Nd4Si4O5N6 [P213] / DFT (r2SCAN) / shear modulus 60 GPa / Young's modulus 156 GPa
Ni2RuAl2Te [P4/nmm] / DFT (r2SCAN) / shear modulus 35 GPa / Young's modulus 85 GPa
AcCdAsSe [Pmmn] / r2SCAN+rVV10 / shear modulus 29 GPa / Young's modulus 75 GPa
BN [P-6m2] / DFT (r2SCAN) / shear modulus 91 GPa / Young's modulus 222 GPa [experiment: BN (phase not stated): Young's modulus 33.8 GPa (ceramic, 298 K, perpendicular to grain); BN (zincblende, F-43m): shear modulus 399 GPa (single crystal, Brillouin scattering)]
YHfN2 [R-3m] / DFT (r2SCAN) / shear modulus 164 GPa / Young's modulus 396 GPa
sodium copper telluride Na3CuTe2 [Ibam] / DFT (r2SCAN) / shear modulus 13 GPa / Young's modulus 33 GPa
Hf2ZrPbB5 [Cmmm] / DFT (r2SCAN) / shear modulus 91 GPa / Young's modulus 225 GPa
vanadium boride V5B12 [C2/m] / DFT (r2SCAN) / shear modulus 254 GPa / Young's modulus 588 GPa
WOsIr2 [P2/m] / DFT (PBEsol) / shear modulus 213 GPa / Young's modulus 538 GPa
scandium hafnium titanium carbide Sc12Hf6Ti6C17 [P-3m1] / DFT (r2SCAN) / shear modulus 87 GPa / Young's modulus 211 GPa
Y-Co-Al compound Y2CoAl [P63/mmc] / DFT (r2SCAN) / shear modulus 21 GPa / Young's modulus 54 GPa
Zn4In8Se15S [P1] / DFT (r2SCAN) / shear modulus 19 GPa / Young's modulus 49 GPa
TiVMoN3 [R3] / DFT (r2SCAN) / shear modulus 258 GPa / Young's modulus 619 GPa
magnesium copper phosphide MgCuP [P-62m] / DFT (PBEsol) / shear modulus 53 GPa / Young's modulus 137 GPa
praseodymium rhodium mercury boride PrRh4Hg2B2 [P6/mmm] / DFT (r2SCAN) / shear modulus 26 GPa / Young's modulus 74 GPa
actinium magnesium hafnium sulfide Ac2MgHfS6 [P21/c] / r2SCAN+rVV10 / shear modulus 36 GPa / Young's modulus 93 GPa
Tl2HgCdInTa3O14 [C2/c] / r2SCAN+rVV10 / shear modulus 68 GPa / Young's modulus 180 GPa
Ge4Si5O18 [C2] / DFT (r2SCAN) / shear modulus 36 GPa / Young's modulus 84 GPa
Zn7In2Te9 [R3m] / DFT (r2SCAN) / shear modulus 23 GPa / Young's modulus 58 GPa
lithium lanthanum tin telluride LiLa3SnTe3 [Cc] / r2SCAN+rVV10 / shear modulus 28 GPa / Young's modulus 70 GPa
neodymium zirconium antimonide NdZrSb [I4/mmm] / DFT (r2SCAN) / shear modulus 40 GPa / Young's modulus 103 GPa
Fe-Ir-Al compound FeIrAl2 [I4/mmm] / DFT (r2SCAN) / shear modulus 97 GPa / Young's modulus 247 GPa
barium gallium telluride BaGa2Te4 [I422] / r2SCAN+rVV10 / shear modulus 17 GPa / Young's modulus 41 GPa
gallium tin fluoride GaSnF7 [Imma] / DFT (r2SCAN) / shear modulus 23 GPa / Young's modulus 56 GPa